1. BaSrNBr (No. 160), uniaxial [0001] strain of -1.2%: LAK calculated minimum vertical band gap 1.802 eV
2. Na2SrSnO4 (No. 187), uniaxial [0001] strain of -1.6%: HSE06@PBE calculated minimum vertical band gap 2.388 eV
3. Li3LaPAs (P3m1): AM05 calculated minimum vertical band gap 0.780 eV
4. ordered In0.5Al0.5P (No. 115): GW (G0W0@PBE) calculated minimum vertical band gap 2.293 eV; vs experiment: In0.5Al0.5P (zincblende random alloy, F-43m): smallest direct gap 2.6 eV (film, low-temperature optical absorption)